formula  space group  theory  remark  ω_max(Γ) [cm⁻¹]  measured
portlandite (Ca(OH)2)  -  SCAN  without LO-TO splitting  3778  highest zone-centre phonon = 3620 cm⁻¹ (Raman spectroscopy)
V2AlC MAX phase  P63/mmc  DFT-HSE06  without LO-TO splitting  719  -
scheelite-type CaMoO4  -  r2SCANh  without LO-TO splitting  916  highest zone-centre phonon = 880 cm⁻¹ (scheelite, powder, Raman)
rock salt SrS  Fm-3m  PBE0  without LO-TO splitting  181  zone-centre TO phonon = 185 cm⁻¹
monoclinic Cu2SnS3  -  BEEF-vdW  without LO-TO splitting  327  -
spinel ZnCo2O4  -  r2SCAN+D3  without LO-TO splitting  732  ZnCo2O4 (spinel, Fd-3m): highest zone-centre phonon = 686.31 cm⁻¹ (A1g, highest Raman mode, cation-disordered electrodeposited film, Raman spectroscopy)
Ta4AlC3 MAX phase  -  optB86b-vdW  without LO-TO splitting  715  highest zone-centre phonon = 685 cm⁻¹ (α, highest Raman-active mode, E1g, Raman spectroscopy)
Cr2O3  R-3c  vdW-DF3-opt2  without LO-TO splitting  635  -
MAX-phase V2GeC  -  vdW-DF2  without LO-TO splitting  606  -
Li2ZrF6  P-31m  r2SCAN0  without LO-TO splitting  594  -
zinc blende AlN  -  optB88-vdW  without LO-TO splitting  646  AlN (F-43m): highest zone-centre phonon = 646 cm⁻¹ (film, infrared spectroscopic ellipsometry)
1T-VSe2  -  r2SCAN+rVV10, harmonic  without LO-TO splitting  315  -
perovskite KCoF3  -  PBE+U  without LO-TO splitting  385  highest zone-centre phonon = 422.9 cm⁻¹ (infrared reflectivity fit)
antifluorite Mg2Si  -  RPBE  without LO-TO splitting  265  highest zone-centre phonon = 266.9 cm⁻¹ (300 K, infrared-active TO mode)
ErPO4  I41/amd  HSE06+D3  without LO-TO splitting  1098  highest zone-centre phonon = 1060 cm⁻¹ (single crystal, 295 K, polarised Raman scattering)
CdCl2  R-3m  DFT-r2SCAN  without LO-TO splitting  223  -
CaF2  Fm-3m  BEEF-vdW  without LO-TO splitting  298  highest zone-centre phonon = 320 cm⁻¹ (fluorite, Raman spectroscopy)
rutile-type RuO2  -  LAK  without LO-TO splitting  695  highest zone-centre phonon = 716 cm⁻¹ (rutile, single crystal, B2g, highest of Raman-active modes only, Raman scattering)
211 MAX phase Nb2AlC  -  PET-OMat, harmonic, on a structure that the potential relaxed and DFT didn't  without LO-TO splitting  628  -
zinc-blende ZnS  F-43m  B3LYP  without LO-TO splitting  255  highest zone-centre phonon = 278 cm⁻¹ (at 16 K, by Raman scattering)
TiN  -  revTPSS  without LO-TO splitting  545  -
monoclinic GaTe  C2/m  DFT-r2SCAN  without LO-TO splitting  283  highest zone-centre phonon = 280 cm⁻¹ (monoclinic layered, 300 K, Raman spectroscopy)
chalcopyrite CuInS2  I-42d  DFT-r2SCAN  without LO-TO splitting  320  highest zone-centre phonon = 328 cm⁻¹ (infrared spectroscopy)
rock-salt RbCl  Fm-3m  revPBE  without LO-TO splitting  85  RbCl (Fm-3m): highest zone-centre phonon = 118 cm⁻¹ (film, far-infrared transmission)
α-CsCl  Pm-3m  revPBE+D3  without LO-TO splitting  80  CsCl (Pm-3m): highest zone-centre phonon = 101 cm⁻¹ (film, far-infrared transmission)
α-Sn  Fd-3m  PBE0  without LO-TO splitting  193  Sn (diamond cubic (alpha-Sn), Fd-3m): highest zone-centre phonon = 198 cm⁻¹ (film, 300 K, Raman spectroscopy)
tetragonal SrMoO4  -  optB86b-vdW  without LO-TO splitting  875  highest zone-centre phonon = 886 cm⁻¹ (powder, FT-Raman)
cubic Cs2AgBiBr6  -  HSEsol  without LO-TO splitting  181  highest zone-centre phonon = 177.3 cm⁻¹ (single crystal, multi-wavelength Raman spectroscopy)
3R-CuInO2  -  LAK  without LO-TO splitting  651  highest zone-centre phonon = 678 cm⁻¹ (3-layer polytype, powder, Raman)
Si  -  rev-vdW-DF2  without LO-TO splitting  506  highest zone-centre phonon = 520 cm⁻¹ (Raman scattering)
orthorhombic GdFeO3  -  PET-OMat, harmonic, on a structure that the potential relaxed and DFT didn't  without LO-TO splitting  628  highest zone-centre phonon = 640.5 cm⁻¹ (powder, 80 K, Raman)
tetragonal Na3SbS4  P-421c  MS2  without LO-TO splitting  392  -